Simulation summary

K$_{2}$CuNbS$_{4}$ [Fddd], cell and ions relaxed in r2SCAN+rVV10
functional: PBEsol-1/2
calculated minimum direct energy gap: 2.82 eV

CsGdZnTe$_{3}$ [Cmcm], cell and ions relaxed in r2SCAN+rVV10
functional: CAM-B3LYP
calculated minimum direct energy gap: 4.68 eV
lab value: band gap = 2.13 eV (single crystal, single-crystal optical absorption)

alpha-B$_{6}$O
functional: revPBE+D3
calculated minimum direct energy gap: 1.93 eV

Pb$_{3}$Bi(PO$_{4}$)$_{3}$ [Cc], at the r²SCAN equilibrium geometry
functional: evGW0
calculated minimum direct energy gap: 6.32 eV